| Compound | Symmetry | Case | Functional | Remark | Result | measured |
|---|---|---|---|---|---|---|
| Ti<sub>2</sub>WAl<sub>9</sub> | P4/mmm | Ti-site Sc, 1 in 4 | DFT-PBEsol | - | ΔE<sub>sub</sub> -0.35 eV | - |
| (110) AuIn<sub>4</sub> surface | Ccce | 11.4 Å film | SevenNet-0 (machine-learned potential) | - | E<sub>surf</sub> 0.35 J/m^2 | - |
| (11-20) Hf<sub>2</sub>Zr<sub>2</sub>CN<sub>3</sub> surface | R3m | 8.1 Å film | DFT-r2SCAN | doubtful: it includes the strain energy of another functional's geometry | E<sub>surf</sub> 3.09 J/m^2 | - |
| Ag9InGaBi | P3 | - | r2SCAN+D4 | - | N(E) within ~0.4 eV of E<sub>F</sub> 0.289 states/eV per atom | - |
| (010) ZrSi2-type hafnium digermanide surface | - | 7.4 Å film | DFT-PBE | - | workfunction 4.09 eV | - |
| rutile SnO2 | P42/mnm | neutral Sn vacancy, under +2% of biaxial strain in the (001) plane, 24-atom cell | DFT-PBEsol | - | average displacement of first-nearest-neighbor atoms away from the defect site 0.106 angstrom; largest atomic shift in the host crystal 0.122 angstrom | - |
| SnSi2Ge3 | P3m1 | neutral Si-on-Ge antisite (next to 4 Ge), 24-atom cell | rSCAN | doubtful | N(E) within ~0.4 eV of E<sub>F</sub> 0.034 states/eV per atom | - |
| Mg3Zn2O5 | C2/m | neutral Zn vacancy, 30-atom cell | DFT-PBEsol | - | average displacement of first-nearest-neighbor atoms away from the defect site 0.129 angstrom; largest atomic shift in the host crystal 0.162 angstrom | - |
| Pt2GeSi | Pmc21 | (010) surface, 17.9 Å film | DFT-r2SCAN | - | workfunction 4.66 eV | - |
| Fe2CoNi | P4/mmm | (110) surface, 4.1 Å film | DFT-PBEsol | - | magnetic moment per atom 2.05 μ_B/atom | - |
| (11-20) PbSnSb<sub>2</sub> surface | P-6m2 | 10.3 Å film | DFT (LDA) | doubtful | N(E) within ~0.2 eV of E<sub>F</sub> 0.460 states/eV per atom | - |
| infinite-layer SrFeO<sub>2</sub> | - | - | revPBE | - | N(E) within ~0.4 eV of E<sub>F</sub> 0.473 states/eV per atom; spin polarisation near the Fermi level -67.04 %; highest spin moment of any atom 2.881 Bohr magnetons | ordered moment = 3.6 μB (for Fe, at 10 K, by neutron diffraction, on a powder) |
| cadmium selenide | - | (10-10) slab, about 11 Å thick, with Te for the outermost Se | DFT-HSE06 | - | calculated minimum direct energy gap 1.575 eV | - |
| CdZn<sub>5</sub>O<sub>6</sub> | P3m1 | neutral Zn vacancy (site 3 of 5), 48-atom cell | DFT-PBEsol | - | average displacement of first-nearest-neighbor atoms away from the defect site 0.158 angstrom; largest atomic shift in the host crystal 0.185 angstrom | - |
| ZrSn<sub>3</sub>Se<sub>8</sub> | P-3m1 | nanosheet, 2 layers | r2SCAN+D3(BJ) | - | cleavage energy 0.33 J/m^2 | - |
| CsTiBr<sub>3</sub> | P6<sub>3</sub>/mmc | - | optB88-vdW | - | calculated E<sub>gap</sub> 0.00 eV | - |
| ZrSnSe<sub>4</sub> | P2/m | - | PBE+D3(BJ) | - | average volume per atom 25.2 A^3/atom | - |
| cadmium chromium sulfide thiospinel | - | neutral antisite Cr on the Cd sublattice, 28-atom cell | DFT-PBE | doubtful | calculated maximum bandgap in the neighbourhood of the Fermi energy 0.218 eV | undoped CdCr2S4 (spinel, Fd-3m): optical gap = 1.6 eV (298 K) |
| MoSeTe | R3m | - | SevenNet-0+D3(BJ) (machine-learned potential) | - | bulk elastic modulus 53 GPa | - |
| ordered CdTe<sub>0.5</sub>Se<sub>0.5</sub> | P-4m2 | - | PET-MAD-S 1.6+D3(BJ) (machine-learned potential) | - | bulk elastic modulus 44 GPa | - |
| LiInTa<sub>2</sub>N<sub>4</sub> | F222 | - | DFT-PBEsol | - | lattice parameter a 6.145 angstrom; b lattice parameter 6.146 angstrom; c-axis lattice parameter 8.903 angstrom; mass per unit volume 10.66 g cm⁻³; mean nearest-neighbour distance 2.173 angstrom; mean nearest-neighbour (NN) distance of tantalum for a coordination number of 6 2.182 angstrom | - |
| beryllium chloride | C2/c | Cl-site Br, 1 in 20 | r2SCAN+D3(BJ) | - | lattice parameter a 7.355 angstrom; mean dopant–neighbour distance over the 2 closest atoms 2.185 angstrom; relative change in volume per atom 1.384 % | - |
| ThSbTe | P4/nmm | Th-site Y, 1 in 8 | DFT-r2SCAN | - | N(E) within ~0.4 eV of E<sub>F</sub> 0.381 states/eV per atom | - |
| (11-20) ordered In<sub>0.5</sub>Ga<sub>0.25</sub>Al<sub>0.25</sub>N surface | P3m1 | 6.7 Å film | DFT-PBE | - | ionization potential (IP) 5.44 eV | - |
| hcp Zn | P63/mmc | (10-10) surface, 11.4 Å film | DFT-PBE | - | workfunction 4.27 eV | Zn (P63/mmc): work function = 4.24 eV (average of many determinations) |
| TiGeSi | Fdd2 | - | vdW-DF-cx | - | N(E) within ~0.2 eV of E<sub>F</sub> 0.362 states/eV per atom | - |
| ordered AlP<sub>0.2</sub>As<sub>0.6</sub>Sb<sub>0.2</sub> | R3m | neutral antisite Sb on the Al sublattice (site 5 of 5), 70-atom cell | DFT-PBEsol | - | calculated maximum bandgap in the neighbourhood of the Fermi energy 0.273 eV; calculated ε(lowest unoccupied) − ε(highest occupied) 0.273 eV | - |
| In<sub>3</sub>Ga<sub>3</sub>P<sub>3</sub>Sb<sub>2</sub>As | Cm | - | DFT-PBEsol | - | ΔE<sub>f</sub> -0.15 eV per atom | - |
| ZrWS<sub>2</sub>Se<sub>2</sub> | P3m1 | S-site Cl (next to 3 Zr), 12.5% Cl | PBE+D3(BJ) | - | lattice parameter a 3.382 angstrom; c-axis lattice parameter 12.44 angstrom; mean dopant–neighbour distance over the 3 closest atoms 2.612 angstrom; relative change in volume per atom 0.031 % | - |
| (110) zincblende cadmium telluride surface | F-43m | 11.4 Å film | SevenNet-l3i5 (machine-learned potential) | - | E<sub>surf</sub> 0.19 J/m^2 | - |
| LiYGa<sub>4</sub> | P-6m2 | Y-site Hf, 16.7% Hf | DFT-r2SCAN | - | lattice parameter a 4.291 angstrom; c-axis lattice parameter 6.829 angstrom; mean dopant–neighbour distance over the 14 closest atoms 3.085 angstrom; relative change in volume per atom -1.206 % | - |
| (110) anatase-type zirconia surface | - | 5.7 Å film | DFT-PBE | - | conduction band minimum below the vacuum level 2.80 eV | ZrO2 (phase not stated): electron affinity = 2.5 eV |